According to r2SCAN, the hexagonal AgGaSc(112̄0) surface in P6₃/mmc (slab thickness = 4.4 Å) has a work function Φ of 4.07 eV.
According to SevenNet-l3i5 (machine-learned potential), MoPbO4 in I41md (remark: doubtful: the cell and its end members may not have kept one structure) has an energy of mixing ΔE_mix (reference states: PbO₂ and MoO₂, both in space group P42/mnm) of -54.92 meV atom⁻¹.
At the SCAN level, hexagonal Ag₃Al₂Sr in P6/mmm shows a DOS within ~0.4 eV of EF of 0.445 states/eV per atom.
According to rev-vdW-DF2, a free-standing 2D crystal of rhombohedral AgBiP₂Se₆ in R3̄ (thickness 1 layer) has a computed band gap Eg of 1.38 eV. In the lab, bulk AgBiP2Se6 (R-3) shows a band gap of 1.4 eV (powder, 295 K, diffuse reflectance).
According to PBEsol, the neutral Nb vacancy (site 4 of 4) in trigonal AlC₂MoNb₂ in P3m1 (48-atom simulation cell, with respect to the elemental phases) (remark: doubtful: the cells may differ in a second way, such as a distortion that only some of them made, so their differences needn't come from the stated change) has a defect formation energy of 5.61 eV.
At the PET-MAD-S 1.6 (machine-learned potential) level, Sn replacing Mg in normal spinel magnesium aluminate (1 in every 8 substituted) shows a substitution energy E_sub of 6.31 eV.
According to TM, tetragonal HfSbTi in P4/nmm has a DOS within ~0.4 eV of EF of 0.647 states/eV per atom.
At the r2SCAN level, the (10-10) surface of In3SbTe2 in P-3m1 (11.2 Å film) shows a work function Φ of 4.50 eV.
According to MACE-MPA-0 (machine-learned potential), a neutral Nb-on-Al antisite in rhombohedral Al₂C₃Nb₂Ti₃ in R3̄m (40-atom simulation cell, with respect to the elemental phases) has a defect formation energy of 1.32 eV.
According to HISS, rhombohedral C₅HfTa₂V₂ in R3m has a DOS within ~0.4 eV of EF of 0.215 states/eV per atom.
At the PBEsol level, Si replacing Cu (next to 4 Al and 4 Cu) in beta1-AlCu₃ in Fm3̄m (1 in every 24 substituted) shows a DOS within ~0.4 eV of EF of 0.261 states/eV per atom.
At the r2SCAN level, a (0001) slab of Cr₂Mn (approx. thickness: 12 Å, orientation: {111} (parent cubic basis), substitution: W for outermost Cr) (remark: doubtful) shows a work function Φ of 4.02 eV.
At the HSE06+BSE level, a free-standing 2D crystal of monoclinic AlCl₆In in C2 (thickness 1 layer) shows an EB of the lowest-lying direct exciton of 2.221 eV and a photon energy of the first optically allowed exciton resonance of 3.502 eV.
According to HSE06, monoclinic scandium(III) telluride in C2/m has a computed band gap Eg of 0.63 eV.
At the PET-OMat-S (machine-learned potential) level, hexagonal AgCa₂Mg₃ in P6₃/mmc shows an arithmetic mean of the Voigt and Reuss shear moduli of 19.08 GPa, a Hill-averaged Young's modulus of 48.12 GPa, an elastic constant C11 of 57.60 GPa, an elastic constant C12 of 21.28 GPa, an elastic constant C13 of 20.60 GPa and an elastic constant C33 of 61.71 GPa.
At the rev-vdW-DF2+SOC level, the trigonal N₂SbU₂(112̄0) surface in P3̄m1 (slab thickness = 5.7 Å) shows a computed band gap Eg of 0.00 eV.
According to HSE06, the orthorhombic AsIn₂P(100) surface in Pca2₁ (slab thickness = 10.9 Å) has a computed minimum direct band gap of 1.085 eV.
According to PBEsol, tetragonal Co₄Ge₄Sn₂Y in I4̄2m has a bulk modulus B0 of 136 GPa.
At the HSE06 level, Cu substituting for Ni in Mg2Ni3As in R-3m (1 in 12) (remark: doubtful: it includes the strain energy of another functional's geometry) shows a substitution energy E_sub of 0.56 eV.
At the r²SCAN+rVV10 level, orthorhombic FeSc₂Si₂ in Immm shows a DOS within ~0.4 eV of EF of 0.592 states/eV per atom.
At the HSE06 level, the tetragonal zirconium titanate(100) surface in P4̄2₁m (slab thickness = 9.4 Å) shows a computed minimum direct band gap of 4.617 eV. Experiment gives bulk ZrTiO4 (alloy, Pbcn) a band gap of 3.65 eV (diffuse reflectance at room temperature).
According to PBEsol, Al replacing Ni in orthorhombic Mn₃Ni in Fmmm (1 in every 8 substituted) (remark: doubtful) has a substitution energy E_sub of -0.06 eV.
According to r2SCAN, the tetragonal Pb₂SSe(110) surface in I4₁/amd (slab thickness = 10.6 Å) has a computed minimum direct band gap of 0.320 eV. When bulk PbS0.5Se0.5 (alloy, Fm-3m) is measured, the band gap is 0.33 eV (300 K).
At the PBEsol level, the (010) surface of Pb2CdSeTe2 in Imm2 (12.4 Å film) shows an electron affinity (EA) of 4.20 eV.